Simulation summary

At the SevenNet-l3i5 (machine-learned potential) level, AlNiW2 (Pmm2) (at 8 gigapascals) shows a volume of 14 Å³/atom.

At the SevenNet-l3i5 (machine-learned potential) level, CNbSiV (R3m) shows a volume of 13 Å³/atom.

When In2O3 (R-3c) is measured, the volume is 12.61 Å³/atom (diffraction). At the GGA-PBE level, In2O3 (Pnma) shows a volume of 12 Å³/atom.

At the r2SCAN+rVV10 level, Ta2Si4C5Ge (P3m1) shows a volume of 12 Å³/atom.